[LAK] ZrSn3Se8 [P-3m1], sheet, 1 layer: conduction band minimum below the vacuum level = 5.60 eV
[rev-vdW-DF2] AsKSn [No. 186]: heat of formation = -0.42 eV atom⁻¹
[optB88-vdW] 1T-HfS₂, nanosheet, 3-layer: conduction band minimum below the vacuum level = 5.41 eV
[HSE06@PBE] beta-GaAlO3 [C2/m], (001) surface, 5.6 Å film: calculated band-gap energy = 3.34 eV; vs experimental value: GaAlO3 (alloy, R-3c): band gap 6.45 eV (film, XPS energy-loss onset)
[PBE] Ga₂O₃, film, in (0001) orientation,, thickness ~9 Å, Y replacing the outermost Ga atoms: conduction band minimum below the vacuum level = 1.15 eV
[PBEsol] HfSe₄Zr, Hf_Zr⁰ in a sheet, 24 atoms per supercell: conduction band minimum below the vacuum level = 5.10 eV
[PBE] AlAs₅Ga₂In₂(112̄0) surface [No. 160], 4.2 Å slab: conduction band minimum below the vacuum level = 3.64 eV
[PET-OMat-S (machine-learned potential)] Ga5PAs2Sb2 [R3m] (remark: without LO-TO splitting): top zone-centre optical mode = 335 cm⁻¹
[PBEsol] NiSSe(001) surface [No. 14], 8.6 Å slab: electron work function = 4.85 eV
[PBE+D3(BJ)] Si2GeSn [R3m], (11-20) surface, 4.1 Å film, hydrogen-capped: conduction band minimum below the vacuum level = 2.92 eV
[MACE-MPA-0 (machine-learned potential)] KNaO₆Sb₂ [No. 146]: K_0 = 51 GPa
[PBE] HfN₃TiZr [No. 156], Ti_Zr⁰, pure-element reservoirs, 24-atom supercell: E_form = 0.00 eV
[PBEsol] SrSi2 [R-3m], (11-20) surface, 5.8 Å film (remark: doubtful): mean density of states in a window of roughly ±0.2 eV centred on E_F = 0.075 states/eV per atom
[rev-vdW-DF2] Mo₃S₄Te₄W [No. 156], V_Te⁰ (site 3 of 4), 36 atoms per supercell (remark: doubtful): calculated E_LUMO − E_HOMO = 0.030 eV
[PBEsol] Fe₂PdPt(100) surface [No. 139], 5.7 Å slab: mean density of states in a window of roughly ±0.2 eV centred on E_F = 0.891 states/eV per atom, spin polarization around the Fermi energy = -66.93 %, maximum spin magnetic moment on a single atom = 3.124 μ_B
[PBEsol] CNTi₂ [No. 25], O_C, doped with 25% oxygen (remark: doubtful): mean density of states in a window of roughly ±0.4 eV centred on E_F = 0.692 states/eV per atom
[PW91] InGaN2 [P3m1], P substituting for N (site 3 of 6), 1 in 18 (remark: doubtful: it includes the strain energy of another functional's geometry): substitution energy = 0.63 eV
[PBEsol] marcasite-type As₂Ru [No. 58], Mn_Ru, 1 in every 8 substituted: maximum spin magnetic moment on a single atom = 1.203 μ_B
[PBEsol] Ag₂Cl₅Na₃(010) surface [No. 71], 5.5 Å slab: ionization potential = 5.32 eV
[HSE06@PBE] N-phase NaNbO₃: calculated band-gap energy = 4.57 eV; vs experimental value: NaNbO3 (Pbcm): band gap 3.28 eV (approximate)
[PET-MAD-S 1.6 (machine-learned potential)] CSi₇ [No. 160], Al_C, 1 in every 4 substituted: substitution energy = -0.99 eV
[PBE] CdZnSSe [P3m1], (11-20) surface, 4.1 Å film: conduction band minimum below the vacuum level = 3.61 eV
[PBE+D3(BJ)] S₄VW [No. 187], Vac_W⁰, 24 atoms per supercell: mean outward NN displacement Δr around the defect = 0.003 Å, largest displacement magnitude among host-lattice atoms = 0.066 Å
[MEAM (force field)] fcc Co(111) surface, 10.0 Å slab: surface energy per unit area = 2.09 J m-2; vs experimental value: Co (Fm-3m): mean surface energy 2.282 J/m² (high temperature, near melting point)